compound, symmetry, functional, remark, result, measured
cubic PbTiO3, Pm-3m, DFT (PBE), -, ΔH_f -2.25 eV/atom, "PbTiO3 (P4mm): formation enthalpy -1194 kJ/mol, or -2.476 eV/atom (298 K, Kubaschewski's thermochemical tables)"
tetragonal YPaO4, "I41/amd, no. 141", DFT (PBEsol), without LO-TO splitting, ω_max(Γ) 655 1/cm, -
orthorhombic Y6Co2Ga, "Immm, no. 71", DFT (PBE), -, ΔH_f -0.29 eV/atom, -
hexagonal TaReSe4, "P-6m2, no. 187", PBE+D3(BJ), -, volume 20.3 Å³/atom, -